Calculated properties

crystal  space group  case  lab value  functional  remark  net spin moment [μB per atom]
TiReTe4  P-6m2  at 0.5 GPa  -  rVV10  -  0.04
CdCuO2  R3m  +1% uniaxial strain along [0001], other dimensions held  -  optB86b-vdW  -  0.00
antifluorite K2ReBr6  Fm-3m  +2.4% biaxial strain in the (001) plane  -  TASK  not the ground state  0.33
orthorhombic PtPdVSi  Pmc2₁  -  -  DFT-PBE  -  0.33
trigonal Mn₂PCl  P3m1  FM spin arrangement  -  PW91  -  1.58
rhombohedral CoNi₃  R3̄m  +1.5% equibiaxial strain in (0001)  unstrained Co0.25Ni0.75 (alloy, fcc, Fm-3m): saturation moment per atom 0.876 μB (298 K)  DFT (LDA)  -  0.82
HfZrCrN3  I4mm  on the lattice of HfZrTiN3  -  DFT (r2SCAN)  -  0.47
awaruite (Ni₃Fe)  -  at 2.5 gigapascals  Ni3Fe (Pm-3m) at ambient pressure: saturation moment per atom 1.183 μB (magnetic induction)  DFT-PBEsol  -  1.16
Co3Ag3Sn2  R3m  -  -  RPBE  -  0.51
PbV3O8  Cmmm  -  -  hybrid DFT (HSE06)  -  0.25
VSnPtSe6  P3m1  +0.5% uniaxial strain along [11-20]  -  DFT (LDA)  -  0.14
hexagonal RhCu  P6̄m2  -  -  DFT (LDA)  -  0.00